First-principles data

According to PET-MAD-S 1.6 (machine-learned potential), ZnCd$_2$F$_2$Br$_4$ [Pmmm, #47] has an energy of formation of -1.43 eV per atom.

At the rev-vdW-DF2 level, Ge$_2$Ga$_2$Se$_5$ [P$\bar{3}$m1, #164] shows an energy of formation of -0.36 eV per atom.

According to PBEsol, antiperovskite Sc$_3$InB [Pm$\bar{3}$m, #221] (at p = 3 GPa) has a volume of 19.3 Å³ per atom. Measurements on Sc3InB (Pm-3m) at ambient pressure find a volume of 18.96 Å³/atom (diffraction).

According to MACE-MPA-0 (machine-learned potential), Re$_2$Si [P6$_3$/mmc, #194] (remark: doubtful: the cell is unstable against strain in DFT) has an elastic constant C11 of 310.9 GPa, an elastic constant C12 of 567.2 GPa, an elastic constant C13 of 286.0 GPa, an elastic constant C33 of 593.4 GPa and an elastic constant C44 of -24.94 GPa.

At the AM05 level, La$_2$RuTiO$_6$ [Fm$\bar{3}$m, #225] (remark: doubtful: it includes the strain energy of another functional's geometry) shows an energy of formation of -2.79 eV per atom.

According to PBEsol, HfGe$_2$SiO$_8$ [Cmmm, #65] has a mean electron mass of 0.33 electron masses.

According to r2SCAN, cubic LaAlO3 [Pm-3m] (+2.25% biaxial strain in the (001) plane) has a calculated smallest direct gap of 3.742 eV. As measured, unstrained LaAlO3 (perovskite, R-3c) has a band gap of 5.6 eV.

At the PBE+U level, Na4FeNi3O8 [C2/m] shows a net moment of 0.50 μB per atom.